Computed values

Within rigid-ion Morse (force field), the theta-alumina(100) surface (#12) (11.6 Å thick film) is found to have a surface formation energy of 1.72 J m-2. In the lab, Al2O3 (phase not stated) shows a mean surface energy of 0.9 J/m². The (0001) surface of GaAlO3 (R-3) (8.9 Å film) was studied in DFT-PBE, where its average nearest-neighbor distance ⟨dNN⟩ equals 1.873 Å, its z_max − z_min of the slab's atomic positions equals 6.970 Å and its closest atom–atom distance equals 1.793 Å. Within r2SCAN+D3(BJ), BiZn (#61) is found to have a D(E) averaged from about 0.4 eV below to about 0.4 eV above EF of 0.090 states/eV per atom. Within HSE06@PBE, a (110)-oriented surface of niningerite (magnesium sulfide) (9.2 Å thick film) is found to have an IP of 5.64 eV. A vanadium-on-Mg substitution in Hg2MgSTe2 (#156) (1-in-4 replacement) was studied in DFT-r2SCAN, where its length of lattice vector a equals 4.484 Å, its lattice constant c equals 10.82 Å, its avg. dopant–NN distance equals 2.300 Å and its volumetric strain based on volume per atom equals -0.189 %. the Ga2GeO7Si(010) surface (#8) (12.2 Å thick film) was studied in PBE+D3(BJ), where its calculated minimum direct band gap equals 2.126 eV. Within DFT-PBE, a neutral Ti-on-Zr antisite in ZrTiN2O (Cc) (30-atom cell) is found to have an average outward displacement of the defect's nearest neighbors of -0.076 Å and a largest host-atom relaxation distance of 0.148 Å. The (010) surface of SnGeTe2 (Cm) (6.4 Å film) was studied in DFT (LDA), where its z_max − z_min of the slab's atomic positions equals 4.252 Å and its closest atom–atom distance equals 2.558 Å. Al4As3O16P (#82) was studied in DFT-PBEsol, where its calculated band-gap energy equals 4.49 eV. Within DFT (LDA), a neutral Sb antisite on the Ge site in Bi2GeSb2Te7 (#156) (48-atom cell, chemical potentials of the pure elements) (remark: doubtful: it includes the strain energy of another functional's geometry) is found to have a defect formation energy of 0.16 eV. Within MEAM (force field), the MnNi4(110) surface (#139) (6.9 Å thick film) is found to have a surface formation energy of 1.86 J m-2. Within DFT-PBEsol, the InN3ScY(110) surface (#107) (9.3 Å thick film) is found to have an IP of 3.74 eV. the zirconium titanate(100) surface (#51) (7.8 Å thick film) was studied in DFT (LDA), where its calculated band-gap energy equals 2.38 eV. In the lab, bulk ZrTiO4 (alloy, Pbcn) shows a band gap of 3.65 eV (diffuse reflectance at room temperature). Within DFT-PBEsol, hexagonal niobium disilicide is found to have a D(E) averaged from about 0.2 eV below to about 0.2 eV above EF of 0.391 states/eV per atom. A neutral Hg monovacancy in Hg3Li (#194) (calculated in a cell of 24 atoms) was studied in r2SCAN+D3(BJ) (remark: doubtful), where its D(E) averaged from about 0.4 eV below to about 0.4 eV above EF equals 0.293 states/eV per atom. the GaInN2(010) surface (#26) (5.8 Å thick film) was studied in DFT-PBE, where its E_vac − E_CBM equals 4.23 eV. Within PET-OMat-S (machine-learned potential), cesium silver indium chloride double perovskite is found to have a volume of 30.3 Å³ per atom. Experiment gives Cs2AgInCl6 (Fm-3m) a volume of 28.68 Å³/atom (213 K, diffraction). A nanosheet of germanium diselenide (#164) (3 ML) was studied in PBE+D3(BJ), where its D(E) averaged from about 0.2 eV below to about 0.2 eV above EF equals 0.274 states/eV per atom. A Bi-on-Se substitution (site 3 of 5) in Pt4Se5Te3 (#156) (with 20% bismuth) was studied in r2SCAN+D3(BJ), where its D(E) averaged from about 0.4 eV below to about 0.4 eV above EF equals 0.315 states/eV per atom. Within PET-OMat-S (machine-learned potential), CdMgS4Zn2 (#8) is found to have a formation energy per atom of -0.91 eV/atom. Within DFT-PBE, the (100) surface of WGeSi (Cmmm) (4.7 Å film) is found to have a surface formation energy of 1.75 J m-2. SnPtS2Se2 (C2/m) was studied in r2SCAN+rVV10 (remark: doubtful), where its average electron effective mass equals 0.43 m_0. the wurtzite cadmium telluride(11-20) surface (11.5 Å thick film) was studied in DFT-PBEsol, where its surface formation energy equals 0.25 J m-2. Cl6PbSn (#5) was studied in r2SCAN+D3(BJ), where its calculated band-gap energy equals 2.70 eV.